Task: estimate the DFT (LDA) result for ZrTe [P4/nmm].
Answer: average volume per atom 23.3 Å3/atom
Measurements on ZrTe (P-6m2) find a volume of 23.68 Å³/atom (diffraction).

Task: estimate the optB88-vdW result for AlMoSi [Fdd2] (using the TaAlSi cell parameters).
Answer: DOS near E$_{F}$ (about ±0.2 eV) 0.733 states/eV per atom